Calculated properties

At the MACE-MPA-0 (machine-learned potential) level, Ta₂Cu₃IrAl₂ in P4mm, no. 99 shows a bulk modulus of 174 GPa.
According to LDA, MgGeN₂ in P3m1, no. 156 has a mean atomic volume of 11.6 A^3/atom.
According to PBEsol, CsRbCa₂AsSb in P4mm, no. 99 has an average electron effective mass of 0.22 m_e.
According to BLYP, B4 MgSe (under biaxial strain of -1.5% in the (10-10) plane) has a mean atomic volume of 27.8 A^3/atom.
According to r2SCAN, ZrTiSb in P4/nmm has a mean atomic volume of 20.5 A^3/atom.
According to r2SCAN, YNi₂P₂ in P-3m1, no. 164 has an electron-phonon resistivity at 300 K of 18.7 μΩ-cm.
At the r2SCAN level, Ni₂GeSi in Pmc2₁, no. 26 shows an electronic density of states near the Fermi level (within about 0.2 eV) of 0.252 states/eV per atom.
According to PBEsol, CoTe in P6₃/mmc, no. 194 has a bulk modulus of 135 GPa.
According to PET-MAD-S 1.6 (machine-learned potential), Ru3LiSi2 in P4/mmm has a bulk modulus of 158 GPa.
At the MACE-MPA-0 (machine-learned potential) level, Y5LiS8 in I-4 shows a bulk modulus of 74 GPa.
According to r2SCAN, Y₂LuAlO in P4/mmm, no. 123 (pressurized to 10 GPa) has a lattice parameter a of 4.590 Å, a unit cell dimension c of 4.432 Å, a ρ of 7.037 g/cm³, a nearest-neighbor distance averaged over all atoms of 2.443 Å, a d_min(Lu–first shell) of 2.216 Å and a longest Lu–X distance (X = first-shell neighbor) of 2.216 Å.
At the r2SCAN level, Sm₆IrO₁₂ in R-3, no. 148 (remark: doubtful: the cell isn't fully relaxed) shows a formation energy from the elements of -2.97 eV/atom.
According to DD-r2SCANH, 21R-SiC in R3m has a theoretical smallest direct gap of 4.322 eV. Measurements on SiC (3C, F-43m) find a smallest direct gap of 6.0 eV (298 K).
According to PET-OMAD-S (machine-learned potential), Pt₂Ag₃Au₃ in Fmmm, no. 69 has a Debye temperature (elastic) of 206.5 K.
At the M05-2X level, Na₄BrCl₃ in Amm2, no. 38 (fixed Ag₄BrCl₃ cell) shows a theoretical bandgap of 8.33 eV.
At the r2SCAN level, Pb₄Se₃S₅ in Cm, no. 8 shows a ρ of 6.127 g/cm³, a nearest-neighbor distance averaged over all atoms of 2.720 Å, a lattice parameter a of 13.32 Å, a b of 7.880 Å, a unit cell dimension c of 7.685 Å and an angle between the a and c axes of the conventional cell of 124.6 deg.
According to LDA, Pt2SSeTe2 in R3m (remark: doubtful: it includes the strain energy of another functional's geometry) has a formation energy from the elements of 0.03 eV/atom.
According to r2SCAN, Zn3S2Se in Cmc21 has a formation energy from the elements of -0.94 eV/atom.
According to MACE-MPA-0 (machine-learned potential), Z-phase TaCrN in P4/nmm, no. 129 (under biaxial strain of +0.75% in the (001) plane) has a mean atomic volume of 11.2 A^3/atom.
According to r2SCAN, In3AlN2As2 in Cm has an electronic density of states near the Fermi level (within about 0.2 eV) of 0.039 states/eV per atom.
At the PBEsol level, MnPtNi₄ in P2/m, no. 10 shows a net magnetization of 1.00 μ_B/atom.
At the PBEsol level, CdMg₃TeSSe₂ in Amm2, no. 38 shows a hole eff. mass (directional harmonic avg.) of 0.336 m_e.
At the MACE-MPA-0+D3(BJ) (machine-learned potential) level, ThSe₂Cl₂ in C2/m, no. 12 (under biaxial strain of +3% in the (001) plane) shows a ΔE vs. the undeformed cell of 11.29 meV/atom and an average in-plane stress (σ_xx + σ_yy)/2 (tensile > 0) of 2.034 GPa.
At the PBEsol level, SnGe₄O₉ in C2, no. 5 shows an average high-frequency dielectric constant of 4.154 and a n_avg (long-wavelength limit, mean over directions) of 2.038.
According to B3LYP, BaZnO2 in Cmcm (at 8 GPa) (remark: doubtful: differences from other cells or methods may come from unequal k-meshes, smearings or other settings; without LO-TO splitting) has a highest-frequency Γ mode without LO–TO splitting of 681 1/cm.
At the PBEsol level, MgTe in R3m, no. 160 shows a mean atomic volume of 33.4 A^3/atom. In the lab, MgTe (P63mc) shows a volume of 32.42 Å³/atom (diffraction).
At the PBEsol level, Pt₄Cu in I4/m, no. 87 shows an elastic modulus C33 of 320.6 GPa, an elastic modulus C44 of 97.90 GPa, a Poisson's ratio ν_H in the Hill approximation of 0.375, a polycrystalline longitudinal sound velocity of 4.299 km/s, a transverse sound velocity v_t of the polycrystalline aggregate of 1.920 km/s and a Debye temperature (elastic) of 265.2 K.
According to HSE06, Al₂AsSb in P-4m2, no. 115 has a bulk modulus of 65 GPa.
According to PBEsol, BaZrAsPO₈ in Cm, no. 8 ((001) in-plane biaxial strain of -2.4%, no out-of-plane cell relaxation) (remark: without LO-TO splitting) has a highest-frequency Γ mode without LO–TO splitting of 1138 1/cm.
According to PBEsol, MgCdSi2As4 in I-4 (remark: doubtful) has an average high-frequency dielectric constant of 11.81 and a n_avg (long-wavelength limit, mean over directions) of 3.436.
According to TM, TiFe₄Au in F-43m, no. 216 (remark: doubtful: it includes the strain energy of another functional's geometry) has a formation energy from the elements of -0.10 eV/atom.
At the B3LYP level, CsScTe₂ in R-3m, no. 166 shows a theoretical bandgap of 2.04 eV.